1. NiCuRb2Cl6 (P-3m1, #164), (0001) in-plane biaxial strain of +2%: r2SCAN (remark: doubtful) spin polarization near the Fermi level -100 %
2. Ce2O2S (P-3m1, #164), (0001) in-plane biaxial strain of +2%: PBEsol (remark: doubtful: the average over energy may be far from the value at the Fermi level itself, and can even change the other way) spin polarization near the Fermi level 88.20 %
3. MnTe (P63/mmc, #194): LDA (remark: not the ground state) spin polarization near the Fermi level -22.91 %, G_Hill 32.63 GPa, Young's modulus E in the Hill approximation 80.83 GPa, second-order elastic constant C11 96.14 GPa, second-order elastic constant C12 38.32 GPa, second-order elastic constant C13 32.84 GPa [measured: MnTe (F-43m): Young's modulus = 34 GPa (film, nanoindentation on the)]
4. PtCo4Fe (P6/mmm, #191): r2SCAN spin polarization near the Fermi level -64.15 %, largest local magnetic moment (spin contribution) 3.063 Bohr magnetons
5. GaMn4Ge3 (R3, #146), +3.6% (10-10) biaxial strain, out-of-plane dimension fixed: PBEsol (remark: doubtful) spin polarization near the Fermi level 2.44 %
6. Ca6Eu (R-3, #148): PBEsol spin polarization near the Fermi level 9.68 %, largest local magnetic moment (spin contribution) 7.122 Bohr magnetons
7. AgCeCu2 (P63/mmc): PBEsol (remark: doubtful) spin polarization near the Fermi level 46.15 %
8. HfZr2Mn3 (P-3m1), spins ferromagnetic: SCAN spin polarization near the Fermi level -53.61 %, largest local magnetic moment (spin contribution) 3.560 Bohr magnetons